| Compound | Symmetry | System | observed | Theory | Remark | Result |
|---|---|---|---|---|---|---|
| SrHgSn$_{2}$ | Cmcm, No. 63 | - | - | AM05 | - | density of electronic states g(E) within roughly 0.2 eV on either side of the Fermi level 0.327 states/eV per atom |
| In$_{3}$Ag$_{2}$Co$_{2}$Sb$_{3}$ | P3m1, No. 156 | -3.6% [1$\bar{1}$00] uniaxial strain, lateral dimensions fixed | - | DFT-HSE06 | - | theoretical energy band gap 0.00 eV |
| LiZnSeH | R$\bar{3}$m, No. 166 | - | - | DFT-HSE06 | - | theoretical energy band gap 3.25 eV |
| Pd$_{5}$PbGe | P4/mmm, No. 123 | - | - | DFT-r2SCAN | - | V/N 16.6 Å^3/atom |
| Hf3TiFe8 | R3m | - | - | DFT-r2SCAN | doubtful | V/N 14.2 Å^3/atom |
| Sn$_{5}$Pb$_{4}$Si$_{3}$ | P3m1, No. 156 | +3% biaxial strain in (11$\bar{2}$0), no Poisson relaxation | - | DFT-HSE06 | - | density of electronic states g(E) within roughly 0.4 eV on either side of the Fermi level 0.163 states/eV per atom |
| PdN$_{2}$F$_{14}$ | I4/m, No. 87 | ε$_{biax}$ = +4.5% in the (001) plane | - | r2SCAN+D3(BJ) | - | V/N 12.7 Å^3/atom |
| Ba$_{3}$IrO$_{6}$ | C2/m, No. 12 | ε$_{biax}$ = -1.2% in the (010) plane | - | DFT-HSE06 | - | net spin moment 0.30 μ_B/atom |
| Ti3AlN2 | P63/mmc | - | - | DFT-HSE06 | - | E$_{f}$ -1.46 eV atom⁻¹ |
| NaLi$_{2}$Ba$_{3}$SbBi$_{2}$ | Cm, No. 8 | - | - | DFT-r2SCAN | - | conduction-band effective mass 0.31 m_e |
| FeNiLi$_{2}$ | P4mm, No. 99 | - | - | DFT-PBEsol | - | V/N 12.8 Å^3/atom |
| SnGeGa$_{4}$Se$_{8}$ | R3m, No. 160 | - | - | DFT-PBEsol | - | V/N 23.9 Å^3/atom |
| Ga$_{2}$In$_{4}$P$_{5}$As | P3m1, No. 156 | - | - | GFN1-xTB (tight binding) | - | Hill shear modulus 27.32 GPa; aggregate Young's modulus Y (VRH) 72.14 GPa; C$_{11}$ 104.3 GPa; C$_{12}$ 47.57 GPa; C$_{13}$ 43.75 GPa; C$_{33}$ 123.7 GPa |
| K$_{2}$TlAs | Amm2, No. 38 | - | - | DFT-HSE06 | - | E$_{f}$ -0.33 eV atom⁻¹ |
| MnAl | Pm-3m | +1% biaxial strain in the (110) plane | - | DFT-r2SCAN | - | net spin moment 1.61 μ_B/atom |
| Mg$_{2}$Cd$_{8}$S$_{6}$TeSe$_{3}$ | Pm, No. 6 | under 2 GPa pressure | - | GW (G0W0 from r2SCAN) | - | theoretical direct band gap 2.094 eV |
| GeS2 | P21/c | - | - | DFT-HSE06 | - | theoretical direct band gap 3.542 eV |
| NbTa$_{5}$Mo$_{6}$ | Immm, No. 71 | +5.4% shear deformation between [001] and [010] | - | HSE12s | - | density of electronic states g(E) within roughly 0.4 eV on either side of the Fermi level 0.648 states/eV per atom |
| SrSbAsO6 | P-31m | - | - | DFT-HSE06 | - | theoretical direct band gap 4.734 eV |
| tantalum phosphide (TaP) | P6$_{3}$/mmc, No. 194 | - | TaP (I41md): bulk modulus 225 GPa (synchrotron XRD in a diamond anvil cell) | DFT-r2SCAN | - | bulk modulus 158 GPa |
| Pt$_{7}$Pd$_{2}$ | P$\bar{3}$1m, No. 162 | - | - | PET-OMat-S (machine-learned potential) | - | V/N 15.5 Å^3/atom |
| cyanogen (C$_{2}$N$_{2}$) | Pbca, No. 61 | under 1 GPa pressure | - | GLLB-SC | - | theoretical energy band gap 7.05 eV |
| InScTl2Se4 | P2/m | - | - | PET-OMat-S (machine-learned potential) | - | Hill shear modulus 20.51 GPa; aggregate Young's modulus Y (VRH) 52.74 GPa; Poisson's ratio (Voigt–Reuss–Hill average) 0.286; longitudinal sound velocity v$_{l}$ (polycrystalline) 3.202 km s⁻¹; speed of sound (shear waves, polycrystal) 1.753 km s⁻¹; Debye temperature (elastic) 192.8 K |
| Ag$_{6}$AsPS$_{6}$ | R3, No. 146 | - | - | DFT-r2SCAN | - | unit-cell edge length a 10.59 Å; c lattice constant 9.252 Å; D$_{calc}$ 5.238 g/cc; average nearest-neighbor distance 2.308 Å; minimum first-shell coordination distance d$_{min}$ of As 2.283 Å; maximum first-shell bond length around arsenic 2.283 Å |